ordered Ge$_{1.5}$Si$_{1.5}$N$_4$ [No. 6], neutral vacancy on the Ge sublattice (site 1 of 3), 28-atom supercell
functional: RPBE
theoretical widest gap in the density of states around E$_F$: 2.345 eV
theoretical energy gap between occupied and unoccupied states: 0.000 eV

TiNiGeSi [No. 31]
functional: LDA
remark: doubtful: it includes the strain energy of another functional's geometry
formation enthalpy: -0.49 eV per atom

Mg$_2$ZnSiO$_5$ [No. 67]
functional: PBE
theoretical energy gap: 2.41 eV

ordered Mg$_{0.5}$Zn$_{0.5}$SiN$_2$ [No. 4]
functional: SevenNet-l3i5 (machine-learned potential)
formation enthalpy: -1.02 eV per atom

GeSi$_2$N$_4$ [No. 11], (010) facet, film thickness 5.9 Å
functional: HSE06@PBE
E$_{vac}$ − E$_{CBM}$: 4.10 eV

In4Te5S [Cm], neutral Te vacancy (site 3 of 3), 30-atom cell
functional: HSE06@PBE
theoretical widest gap in the density of states around E$_F$: 1.538 eV
theoretical energy gap between occupied and unoccupied states: 1.538 eV

graphite (C) [No. 194], atomically thin sheet, 2-layer
functional: rev-vdW-DF2
remark: doubtful
work function φ: 4.44 eV
measured: C (P63/mmc): work function = 4.8 eV (film, 7 layers, Kelvin probe force microscopy in ultra-high vacuum)

scheelite-type ZrSiO$_4$, (001) facet, film thickness 8.0 Å
functional: LDA
remark: doubtful: it includes the strain energy of another functional's geometry
surface formation energy: 1.39 J/m^2

TiTa [Cmmm]
functional: optB88-vdW
theoretical energy gap: 0.00 eV

Ga$_5$Al$_2$Sb$_7$ [No. 44], neutral vacancy on the Sb sublattice (site 4 of 4), 28-atom supercell
functional: r2SCAN
theoretical energy gap between occupied and unoccupied states: 0.000 eV

GeBiInTe$_4$ [No. 160], atomically thin sheet, 1 layer thick
functional: optB88-vdW
cleaving energy: 0.39 J/m^2

TiSnS2Se2 [Cm]
functional: LDA
theoretical energy gap: 0.00 eV

HfVO$_4$, atomically thin sheet
functional: PBEsol
work function φ: 5.99 eV

ordered Cs$_{0.5}$K$_{0.5}$Cl [No. 123]
functional: PBE+D3+SOC
formation energy referenced to the Fm$\bar{3}$m phases of KCl and CsCl: 39.03 meV/atom

CaZn$_3$O$_4$ [No. 38], (010) facet, film thickness 11.8 Å
functional: HSE06@PBE
remark: doubtful: the cells may differ in a second way, such as a distortion that only some of them made, so their differences needn't come from the stated change
theoretical energy gap: 2.96 eV

ordered Ga$_{1.5}$Al$_{0.5}$ScP$_3$ [No. 157]
functional: MACE-MPA-0 (machine-learned potential)
volume: 22.8 Å^3/atom

Al2Ni [P-3m1]
functional: MEAM (force field)
volume: 14.1 Å^3/atom

ordered Cd$_{0.75}$Zn$_{0.25}$Se [No. 156], Ag at the Cd position (site 1 of 3), 1 of 12 replaced
functional: PBEsol
theoretical widest gap in the density of states around E$_F$: 0.404 eV
theoretical energy gap between occupied and unoccupied states: 0.000 eV

Ga$_2$SbBi [No. 160], (11$\bar{2}$0) facet, film thickness 11.2 Å
functional: PBE
mean NN distance: 2.708 angstrom
distance between the top and bottom atomic planes of the slab: 9.645 angstrom
separation of the closest pair of atoms: 2.675 angstrom

NiAg$_2$Al$_5$ [No. 25], (110) facet, film thickness 4.7 Å
functional: PBEsol
surface formation energy: 0.82 J/m^2

TaSiC$_2$ [No. 156]
functional: PBE
density of states N(E) averaged over approximately E$_F$ ± 0.4 eV: 0.313 states/eV per atom

TaMoCN [No. 187], (11$\bar{2}$0) facet, film thickness 10.8 Å
functional: LDA
work function φ: 3.75 eV

Ba$_2$SnTiO$_6$ [No. 225], Fe at the Ti position, 1 of 4 replaced
functional: PBEsol
largest atomic spin magnetic moment: 3.163 μB

C15 TaV$_2$ [No. 227], Hf at the Ta position, 1 of 8 replaced
functional: PBE
remark: doubtful
density of states N(E) averaged over approximately E$_F$ ± 0.4 eV: 1.145 states/eV per atom

FeS [No. 129], atomically thin sheet, 5-layer
functional: LDA
remark: doubtful
density of states N(E) averaged over approximately E$_F$ ± 0.2 eV: 0.531 states/eV per atom

SnGe$_2$N$_4$ [No. 160]
functional: PBEsol
cell length a: 6.006 angstrom
c: 14.88 angstrom

InGa2PAs2 [P3m1], (11-20) surface, 6.1 Å film
functional: PET-OMAD-S+D3(BJ) (machine-learned potential)
surface formation energy: 0.89 J/m^2

ordered Rb$_{0.5}$K$_{0.5}$AsF$_6$ [No. 2], Sb at the As position, 1 of 4 replaced
functional: PET-OMat-S+D3(BJ) (machine-learned potential)
energy of substitution: -1.17 eV

L11 PtAg [R-3m], Li substituting for Ag, 6.25% Li
functional: PBEsol
density of states N(E) averaged over approximately E$_F$ ± 0.4 eV: 0.476 states/eV per atom

orthorhombic GeS [Pnma], sheet, 2 layers
functional: rev-vdW-DF2
cleaving energy: 0.51 J/m^2

RuCuAl4 [R-3m], Sn substituting for Al (10-fold site), 1 in 16
functional: r2SCAN
density of states N(E) averaged over approximately E$_F$ ± 0.4 eV: 0.364 states/eV per atom

KO$_3$Br [No. 160]
functional: HSE06@PBE
theoretical energy gap: 5.15 eV